First-principles data

With r²SCAN+rVV10, we obtain for orthorhombic MnRhGe (space group Pnma) a volume per atom of 15 Å3/atom. In experiments on MnRhGe (Ima2), the volume is 14.71 Å³/atom (diffraction).
Calculations on tetragonal lanthanum copper oxysulfide (LaCuOS) (space group P4/nmm) with r²SCAN+rVV10 yield a volume per atom of 17 Å3/atom. As measured, it has a volume of 17.00 Å³/atom (diffraction).
With r²SCAN+rVV10, we obtain for monoclinic KLiSi₂O₅ (space group P2₁) a volume per atom of 13 Å3/atom. Experimentally, KLiSi2O5 (P21) has a volume of 12.99 Å³/atom (150 K, diffraction).
Calculations on LuInS2 (space group R-3m) with r²SCAN+rVV10 yield a volume per atom of 24 Å3/atom.
Calculations on NaSc2Ti2O4 (space group P-3m1) with r²SCAN yield a volume per atom of 12 Å3/atom.
With GGA-PBE, we obtain for cubic Na₃NbTe₄ (space group P4̄3m) a volume per atom of 55 Å3/atom.
With rev-vdW-DF2, we obtain for tetragonal IrSeI (space group P4₂/mmc) a volume per atom of 26 Å3/atom.
Calculations on rhombohedral LiMgTiOsO₆ (space group R3) with r²SCAN yield a volume per atom of 10 Å3/atom.